Simulation summary

PBE0 run on ordered In₀.₄Ga₀.₄Al₀.₂As (R3m, No. 160) finished: calculated widest gap in the density of states around E_F = 1.520 eV, calculated HOMO-LUMO energy gap ΔE_HL = 1.520 eV
PBEsol run on MgZn₅O₆ (P3m1, No. 156), chlorine substitutional on oxygen (site 3 of 6), 1 out of 18 finished: unit-cell edge length a = 3.275 Å, cell length c = 15.84 Å, mean distance between the dopant and its 4 nearest neighbours = 2.418 Å, ΔV_atom/V_atom = 3.965 %
revPBE run on rutile titanium dioxide, neutral vacant oxygen site, 24-site supercell (remark: doubtful: the moment doesn't fit the electron count, so bands are partly filled on this k-mesh) finished: net μ_spin per cell = 1.633 μB, largest on-site spin moment = 0.267 μB
LDA run on orthorhombic nickel germanide finished: formation energy = -0.3 eV atom⁻¹
PBE run on LGSe (R3m, No. 160), (11-20) surface plane, 8.1 Å thin film finished: avg. NN distance r_NN = 2.388 Å, geometric slab thickness excluding atomic radii = 7.123 Å, shortest nearest-neighbor distance = 2.283 Å
PBE run on Ti₅NbN₆ (P-3m1, No. 164) finished: bulk modulus K = 281 GPa
PET-MAD-S 1.6 (machine-learned potential) run on α-gallium(III) oxide (R-3c, No. 167) finished: volume per atom = 10 Å³ per atom; vs observed: Ga2O3 (C2/m): volume 10.44 Å³/atom (273 K, diffraction)
PBEsol run on L10 CoNi, iron substitutional on nickel, dopant: Fe, 6.25% finished: unit-cell edge length a = 2.429 Å, cell length c = 3.528 Å, mean distance between the dopant and its 12 nearest neighbours = 2.457 Å, ΔV_atom/V_atom = 0.369 %
MACE-MPA-0 (machine-learned potential) run on ordered Zr₀.₂₅Hf₀.₇₅O₂ (Cmmm, No. 65), (100) surface plane, 10.3 Å thin film finished: γ_surf = 1.0 J/m²
PET-OMAD-S (machine-learned potential) run on In2AlGa3N6 (Cm) finished: bulk modulus K = 163 GPa
r²SCAN run on Sn2Si3C2Ge3 (Cm), (010) surface, 3.8 Å film finished: calculated minimum direct band gap = 1.307 eV
r²SCAN run on NbWMo (P3m1, No. 156), neutral vacant molybdenum site, 27-site supercell finished: density of electronic states g(E) within roughly 0.4 eV on either side of the Fermi level = 0.612 states/eV per atom
HSE06@PBE run on SnGeSe2 (P21/m) finished: calculated band gap E_g = 1.0 eV
PBEsol run on ZrNb2Mo3C6 (P2/m) finished: mean bond length at the Nb site for 6-fold coordination = 2.191 Å
PBEsol run on Mo₆SnS₈ (R-3, No. 148), chlorine substitutional on sulfur (3-fold site), 1 out of 16 (remark: doubtful) finished: density of electronic states g(E) within roughly 0.4 eV on either side of the Fermi level = 0.412 states/eV per atom
PBE run on w-BN (P63mc) finished: formation energy = -1.2 eV atom⁻¹; vs observed: formation enthalpy -263.2 kJ/mol (powder, 298.15 K, fluorine bomb calorimetry)
PBEsol run on SrB6 (Pm-3m), (110) surface, 14.8 Å film finished: γ_surf = 3.1 J/m²
LDA run on ordered Si₀.₅Ge₀.₅ (R-3m, No. 166), (11-20) surface plane, slab thickness 4.0 Å, H-passivated finished: electron affinity χ = 3.1 eV
PBE+D3(BJ) run on VSnS₄ (P2/m, No. 10) (remark: doubtful: the cell's symmetry or starting geometry may have kept it from a lower structure) finished: avg. NN distance r_NN = 2.407 Å, average interlayer distance d = 5.418 Å
PW91 run on InBPSb (R3m), neutral B vacancy, 28-atom cell, from the pure elements (remark: doubtful: it includes the strain energy of another functional's geometry) finished: E_f = 0.6 eV
PBEsol run on NbPSe (Immm) finished: density of electronic states g(E) within roughly 0.2 eV on either side of the Fermi level = 0.471 states/eV per atom
SevenNet-l3i5+D3(BJ) (machine-learned potential) run on ordered Cd₀.₂₅Zn₀.₇₅O (P3m1, No. 156), neutral zinc on the cadmium site, 32-atom supercell, referenced to the pure elements finished: E_f = -1.1 eV
r²SCAN run on TiWAl₆ (C2/m, No. 12), neutral vacant aluminum site (next to 8 Al, 3 Ti and 1 W), 24-site supercell finished: average displacement of first-nearest-neighbor atoms away from the defect site = -0.039 Å, maximum displacement of a host atom from its unrelaxed position = 0.152 Å
LDA run on Mo₆C₅ (C2/m, No. 12) (remark: doubtful: it includes the strain energy of another functional's geometry) finished: formation energy = -0.1 eV atom⁻¹
PBEsol run on ordered Na₀.₅Li₀.₅Ba₃N (P-6m2, No. 187), neutral barium self-interstitial, 30-site supercell finished: maximum displacement of a host atom from its unrelaxed position = 3.938 Å
PBE run on Nb₂S₅ (C2, No. 5), (100) surface plane, 15.6 Å thin film finished: calculated band gap E_g = 0.7 eV
PBEsol run on Li₂Mg₃As₂Se (P4/mmm, No. 123), neutral vacant arsenic site, 32-atom supercell, referenced to the pure elements finished: E_f = 1.5 eV
PBE+D3 run on zinc germanium nitride (R3m, No. 160), (11-20) surface plane, 4.8 Å thin film finished: electron affinity χ = 4.9 eV
PBEsol run on tetragonal Fe2B (I4/mcm), (101) surface, 8.0 Å film finished: magnetization M = 1.3 Bohr magnetons per atom
PBEsol run on W₂NiCuAl₄ (P4/mmm, No. 123), niobium substitutional on tungsten (next to 8 Al and 4 Cu), dopant: Nb, 25% finished: unit-cell edge length a = 3.853 Å, cell length c = 7.576 Å, mean distance between the dopant and its 12 nearest neighbours = 2.745 Å, ΔV_atom/V_atom = 1.266 %
LDA run on TiTaNbC₃ (P3m1, No. 156), (11-20) surface plane, 6.2 Å thin film finished: workfunction = 4.4 eV
PBE run on Au5Sn (R32), In substituting for Sn, 1 in 4 (remark: doubtful: it includes the strain energy of another functional's geometry) finished: energy of substitution = -0.1 eV